Computed values

tetragonal Ca3Cu2O4Cl2 (I4/mmm, no. 139), +2.4% uniaxial strain along [001], other dimensions held by DFT (LDA) → calculated E_g 0.00 eV [lab value: unstrained Ca3Cu2O4Cl2 (I4/mmm): band gap = 1.4 eV (single crystal, 77 K, scanning tunnelling spectroscopy)]
orthorhombic GeSi2O6 (C222, no. 21) by DFT-PBE → calculated minimum direct band gap 4.676 eV
TiSi3C4 (P3m1) by DFT-PBEsol → cell volume per atom 11.0 Å3/atom
cubic ZnCr2O4 (Fd-3m, no. 227), spins alternating (001) planes by PBE+U → calculated minimum direct band gap 3.763 eV